Simulation summary

Q: What does r²SCANh give for Zn3In2S6 (space group P3m1, #156)?
A: The V/N is 21.5 A^3/atom.
When it is measured, the volume is 22.29 Å³/atom (diffraction).

Q: What does PBE0 give for SrGa2O4 (strontium gallate) (space group P21/c, #14)?
A: The high-frequency dielectric constant is 3.02.

Task: estimate the BLYP result for RbTiO(AsO4) (RTA) (space group Pna21, #33).
Answer: εs 18.6

Task: estimate the GGA-PBEsol result for fcc strontium.
Answer: compressional wave velocity vp 2.82 km/s, shear-wave speed 1.61 km/s and Debye temperature θD 132 K
In experiments on it, the longitudinal speed of sound is 2.7 km/s, the transverse speed of sound is 1520 m/s, or 1.52 km/s and the Debye temperature is 147 K (fcc).

Task: estimate the RPBE result for BaNd2ZnO5 (space group I4/mcm, #140).
Answer: high-frequency dielectric constant 4.76

Q: What does vdW-DF-cx give for HfPtSn (space group F-43m, #216)?
A: The unit-cell edge length a is 6.315 Å.
Experimentally, it has a = 6.31 Å (diffraction).

Task: estimate the revPBE result for Ga4SnS7 (space group Pc).
Answer: V/N 25.6 A^3/atom
As measured, it has a volume of 22.91 Å³/atom (293 K, diffraction).

Q: What does AM05 give for zinc-blende GaAs (space group F-43m)?
A: The unit-cell edge length a is 5.669 Å.
In experiments on it, a = 5.65 Å (300 K).

Q: What does rev-vdW-DF2 give for cubic zinc telluride?
A: The G (polycrystalline average) is 22.2 GPa, the isotropic Young's modulus is 57.4 GPa, the Poisson's ratio (polycrystalline average) is 0.290, the C11 is 64.7 GPa, the C12 is 36.0 GPa and the C13 is 36.0 GPa.
In experiments on it, the shear modulus is 23.4 GPa, the Young's modulus is 61.1 GPa, the Poisson's ratio is 0.3 (isotropic average of measured elastic constants), the C11 is 71.3 GPa (300 K) and the C12 is 40.7 GPa (cubic).

Task: estimate the r²SCAN0 result for Ti2InC (space group P63/mmc, #194).
Answer: G (polycrystalline average) 117 GPa, isotropic Young's modulus 280 GPa, Poisson's ratio (polycrystalline average) 0.193, C11 335 GPa, C12 83.8 GPa and C13 59.4 GPa

Task: estimate the DFT-LDA result for GdAgGe (space group P-62m).
Answer: V/N 19.7 A^3/atom
In experiments on it, the volume is 20.92 Å³/atom (diffraction).

Task: estimate the PBE0 result for CrOCl (chromium(III) oxide chloride) (space group Pmmn, #59).
Answer: net spin moment 1.00 μB per atom

Task: estimate the B3LYP result for BaLa2ZnO5 (space group I4/mcm, #140).
Answer: theoretical smallest direct gap 5.36 eV

Task: estimate the RPBE result for InNbO4 (indium orthoniobate) (space group P2/c, #13).
Answer: unit-cell edge length a 4.932 Å, unit-cell edge length b 5.937 Å, unit-cell parameter c 5.236 Å and unit cell parameter beta 91.10 degrees
When it is measured, a = 4.836, b = 5.771, c = 5.144 Å (powder X-ray diffraction, on the paper's own axes).

Task: estimate the CAM-B3LYP result for MnWO4 (space group P2/c) (on the r2SCAN+U structure).
Answer: theoretical smallest direct gap 6.48 eV

Task: estimate the r²SCAN+D4 result for orthorhombic dipotassium sulfate (remark: without LO-TO splitting).
Answer: highest Γ-point phonon frequency 1168 cm⁻¹
In the lab, K2SO4 (Pnma) shows a highest zone-centre phonon of 1146 cm⁻¹ (powder, Raman).

Q: What does RPA give for cubic Hf3N4 (space group I-43d) (on the r2SCAN structure)?
A: The bulk modulus K is 242 GPa.
Experimentally, Hf3N4 (I-43d) has a bulk modulus of 250 GPa (cubic Th3P4 type, approximate, preliminary, pressure derivative fixed at 4).

Task: estimate the r²SCANh result for A-type Pr2O3 (space group P-3m1).
Answer: V/N 15.9 A^3/atom
Experimentally, Pr2O3 (P321) has a volume of 15.40 Å³/atom (diffraction).

Task: estimate the HSE06 hybrid DFT result for RbBO2 (space group R-3c).
Answer: theoretical smallest direct gap 5.59 eV

Task: estimate the PBE+D3 result for 2H-MoSe2 (space group P63/mmc).
Answer: unit-cell edge length a 3.277 Å and unit-cell parameter c 12.730 Å
As measured, it has a = 3.287, c = 12.925 Å (drysdallite).

Q: What does r²SCANh give for V (vanadium metal) (space group Im-3m, #229)?
A: The spin moment per V atom is 0.58 Bohr magnetons.

Task: estimate the vdW-DF2 result for hcp elemental thallium.
Answer: V/N 36.4 A^3/atom
Experimentally, it has a volume of 28.04 Å³/atom (5 K, diffraction).

Q: What does revPBE, Reuss's bound, as under hydrostatic pressure give for BaZnF4 (barium zinc fluoride) (space group Cmc21, #36)?
A: The bulk modulus K is 48 GPa.

Q: What does r2SCAN meta-GGA give for KY(TeO3)2 (space group Pnma, #62)?
A: The E_form is -2.06 eV atom⁻¹.

Q: What does BEEF-vdW give for Heusler Pd2ZrSn?
A: The unit-cell edge length a is 6.669 Å.
Experimentally, it has a = 6.561 Å (cubic MnCu2Al-type full Heusler, 300 K, powder XRD).

Task: estimate the PET-OMAD, harmonic, on a structure that the potential relaxed and DFT didn't result for diamond cubic elemental silicon.
Answer: zone-centre transverse optical phonon frequency 506 cm⁻¹ and zone-centre longitudinal optic mode frequency 506 cm⁻¹
Experimentally, Si (Fd-3m) has a zone-centre TO phonon of 518 cm⁻¹ (diamond, k = 0) and a zone-centre LO phonon of 15.5 THz, or 517 cm⁻¹ (degenerate LO and TO at zone centre).

Task: estimate the G₀W₀@HSE06 result for CdMoTeO6 (cadmium telluromolybdate) (space group P-421m, #113) (r2SCAN+rVV10 optimized structure).
Answer: theoretical band gap 5.32 eV
Experiment gives it a band gap of 3.59 eV (tetragonal).

Task: estimate the DFT-LDA result for IrGe (space group Pnma).
Answer: unit-cell edge length a 5.515 Å, unit-cell edge length b 3.543 Å and unit-cell parameter c 6.202 Å
Experimentally, IrGe (Pnma) has a = 5.605, b = 3.484, c = 6.296 Å (orthorhombic MnP-type, Pnma setting, single crystal X-ray diffraction, on the paper's own axes).

Task: estimate the r²SCANh result for SrGe2 (space group P-3m1).
Answer: unit-cell edge length a 4.108 Å and unit-cell parameter c 5.188 Å
In experiments on it, a = 4.104, c = 5.165 Å (experimental value quoted from Evers et al.).

Q: What does BLYP give for cubic sodium chlorate?
A: The C33 is 39.6 GPa, the C44 is 11.3 GPa and the C66 is 11.3 GPa.
In the lab, it shows a C44 of 11.73 GPa (single crystal, 299 K).

Task: estimate the MS2 result for FeI2 (iron diiodide) (space group P-3m1, #164).
Answer: net spin moment 0.00 μB per atom

Task: estimate the r²SCANh result for Ni31Si12 (space group P321).
Answer: C33 327 GPa, C44 68.2 GPa and C66 77.8 GPa